γ-molybdenum monocarbide, at 5 GPa; DFT-PBEsol; a 2.877 angstrom; length of lattice vector c 2.796 angstrom; calculated density 8.944 g/cm3; mean nearest-neighbour distance 2.171 angstrom; smallest first-neighbour distance of carbon 2.171 angstrom; longest C–X distance (X = first-shell neighbor) 2.171 angstrom [measured: MoC (γ, hexagonal, P-6m2) at ambient pressure: a = 2.9 Å, density 8.7 g/cm³]
lucabindiite (KAs4O6Cl); DFT-r2SCAN; a 5.257 angstrom; length of lattice vector c 8.925 angstrom; calculated density 3.655 g/cm3; mean nearest-neighbour distance 2.060 angstrom [measured: a = 5.252, c = 8.88 Å (X-ray diffraction)]
InBN2 in P-4m2, -2% biaxial strain in the (001) plane; DFT-PBEsol; a 2.860 angstrom; length of lattice vector c 4.719 angstrom; calculated density 6.607 g/cm3; mean nearest-neighbour distance 1.760 angstrom; smallest first-neighbour distance of indium 2.109 angstrom; longest In–X distance (X = first-shell neighbor) 2.109 angstrom
HfSiC2 in R3m, +0.5% biaxial strain in the (0001) plane; DFT-PBEsol; a 3.305 angstrom; length of lattice vector c 16.67 angstrom; calculated density 7.285 g/cm3; mean nearest-neighbour distance 1.968 angstrom; smallest first-neighbour distance of silicon 1.888 angstrom; longest Si–X distance (X = first-shell neighbor) 1.992 angstrom
MgZnO2 in P-6m2, -2% uniaxial strain along [1-100]; DFT-PBEsol; a 3.431 angstrom; length of lattice vector c 4.294 angstrom; calculated density 4.542 g/cm3; mean nearest-neighbour distance 1.997 angstrom; smallest first-neighbour distance of zinc 1.998 angstrom; longest Zn–X distance (X = first-shell neighbor) 2.147 angstrom
AlBAs2 in R3m, -1.5% biaxial strain in the (0001) plane; DFT-PBEsol; a 3.623 angstrom; length of lattice vector c 18.72 angstrom; calculated density 4.393 g/cm3; mean nearest-neighbour distance 2.169 angstrom; smallest first-neighbour distance of boron 2.072 angstrom; longest B–X distance (X = first-shell neighbor) 2.191 angstrom
L10 PtZn in P4/mmm; DFT-PBEsol; a 2.838 angstrom; length of lattice vector c 3.474 angstrom; calculated density 15.46 g/cm3; mean nearest-neighbour distance 2.654 angstrom; smallest first-neighbour distance of zinc 2.654 angstrom; longest Zn–X distance (X = first-shell neighbor) 2.838 angstrom [measured: a = 2.864, c = 3.51 Å (diffraction)]
rock-salt lead monosulfide; DFT-PBEsol; a 5.902 angstrom; calculated density 7.731 g/cm3; mean nearest-neighbour distance 2.951 angstrom; mean separation ⟨d⟩ between lead and its 6 closest neighbors 2.951 angstrom [measured: a = 5.94 Å (300 K), density 7.61 g/cm³ (cubic)]
layered lithium cobalt dioxide in R-3m, at 6 GPa; DFT-PBEsol; a 2.791 angstrom; length of lattice vector c 13.57 angstrom; calculated density 5.328 g/cm3; mean nearest-neighbour distance 1.934 angstrom; smallest first-neighbour distance of oxygen 1.897 angstrom; longest O–X distance (X = first-shell neighbor) 2.046 angstrom [measured: LiCoO2 (R-3m) at ambient pressure: density 5.1 g/cm³; LiCoO2 (layered, R-3m) at ambient pressure: a = 2.82, c = 14.06 Å]
MoSi2-type Hf2Cu in I4/mmm; DFT-PBEsol; a 3.137 angstrom; length of lattice vector c 10.98 angstrom; calculated density 12.92 g/cm3; mean nearest-neighbour distance 2.802 angstrom [measured: a = 3.17, c = 11.133 Å (diffraction)]
GaAlP2 in P-4m2, +2.4% biaxial strain in the (110) plane; DFT-PBEsol; a 3.858 angstrom; length of lattice vector c 5.577 angstrom; calculated density 3.176 g/cm3; mean nearest-neighbour distance 2.380 angstrom; smallest first-neighbour distance of phosphorus 2.379 angstrom; longest P–X distance (X = first-shell neighbor) 2.381 angstrom
rhombohedral elemental antimony, -1% biaxial strain in the (0001) plane; DFT-PBEsol; a 4.277 angstrom; length of lattice vector c 11.19 angstrom; calculated density 6.843 g/cm3; mean nearest-neighbour distance 2.916 angstrom; smallest first-neighbour distance of antimony 2.916 angstrom; longest Sb–X distance (X = first-shell neighbor) 2.916 angstrom [measured: unstrained Sb (A7, R-3m): a = 4.307, c = 11.273 Å (299 K); unstrained Sb (R-3m): density 6.7 g/cm³ (cast)]